NaLiTa₂O₆ in Cmmm, orthorhombic; HSE03; calculated minimum direct band gap 3.971 eV
Ba₂TiSnO₆ in Fm3̄m, cubic; r²SCANh; calculated minimum direct band gap 4.565 eV
ScPb₂NbO₆ in Amm2, orthorhombic, -1% equibiaxial strain in (001); HSEsol; calculated minimum direct band gap 3.795 eV [experiment: unstrained ScPb2NbO6 (alloy, Pm-3m): band gap 3.2 eV (optical absorption edge)]
ordered Sc₀.₆Al₀.₄N in R3̄m, rhombohedral, (0001) biaxial strain, ε_∥ = -4.5%, ε_⊥ = 0; revTPSS; calculated minimum direct band gap 1.133 eV
AlBN₂ in Cm, monoclinic, -1% equibiaxial strain in (001); HSE06@PBE; calculated minimum direct band gap 4.062 eV
orthorhombic indium(II) sulfide; DFT (PBEsol); calculated minimum direct band gap 1.477 eV [experiment: smallest direct gap 2.58 eV (orthorhombic, single crystal, 10 K, optical absorption)]
ordered MoS₀.₅Se₁.₅ in P3m1, trigonal, -1% equibiaxial strain in (0001); DFT-LDA; calculated minimum direct band gap 1.222 eV
GaAlSe3 in C2/m; HSE06@PBE; calculated minimum direct band gap 0.856 eV
Cd₂HgZnS₄ in P3m1, trigonal, (0001) biaxial strain, ε_∥ = +1.6%, ε_⊥ = 0; PBE+D3(BJ); calculated minimum direct band gap 0.592 eV
SnZnO₂ in Pm, monoclinic, under 1.5 GPa; HSE06 hybrid DFT; calculated minimum direct band gap 0.938 eV
NiAs-type BaO in P63/mmc, -1% biaxial strain in the (0001) plane; GW (G0W0@PBEsol); calculated minimum direct band gap 3.759 eV [experiment: unstrained BaO (NaCl type, Fm-3m): smallest direct gap 3.98 eV (single crystal, 2 K, direct gap at X point)]
CsBa2PI2 in P-6m2, +2.25% shear strain between [0001] and [11-20]; GW (G0W0@PBEsol); calculated minimum direct band gap 2.210 eV
Hf4CoIr3Sb4 in P-43m, +1.5% uniaxial strain along [111]; DFT (PBEsol); calculated minimum direct band gap 1.138 eV
β-quartz germanium oxide; revPBE; calculated minimum direct band gap 2.649 eV [experiment: GeO2 (rutile, P42/mnm): band gap 4.68 eV]
HfZr3Se8 in C2/m, +2.4% uniaxial strain along [100]; r2SCAN meta-GGA; calculated minimum direct band gap 0.640 eV
wurtzite aluminium antimonide, +2.25% equibiaxial strain in (0001); GW (G0W0@PBE); calculated minimum direct band gap 1.250 eV [experiment: unstrained AlSb (zincblende, F-43m): smallest direct gap 2.39 eV (0 K)]
hexagonal tungstic oxide in P6/mmm, hexagonal, under 8 GPa; r2SCAN meta-GGA; calculated minimum direct band gap 1.819 eV [experiment: WO3 (P21/c) at ambient pressure: smallest direct gap 3.5 eV (direct optical gap, photoelectrochemical)]
Cd₂ZnSTe₂ in Imm2, orthorhombic, -1% equibiaxial strain in (001); DFT-LDA; calculated minimum direct band gap 0.498 eV
Hf2ZrTiO8 in Pmm2; GW (G0W0@PBE); calculated minimum direct band gap 3.982 eV
InGa₂P₃ in I4̄m2, tetragonal, uniaxial strain ε = -3.6% along [100]; DFT (PBEsol); calculated minimum direct band gap 1.001 eV
Bi2S3 in R-3m; PBE+D3(BJ); calculated minimum direct band gap 0.565 eV [experiment: Bi2S3 (Pnma): smallest direct gap 1.7 eV (electrodeposited film)]
ordered Si₀.₅Ge₀.₅ in Pmm2, orthorhombic, +1.6% equibiaxial strain in (001); PBE0@PBE; calculated minimum direct band gap 1.545 eV
TiSiO4 in P-421m; WC; calculated minimum direct band gap 1.558 eV
Hf₂TiSiO₈ in I4̄m2, tetragonal; GW (G0W0@PBEsol); calculated minimum direct band gap 6.198 eV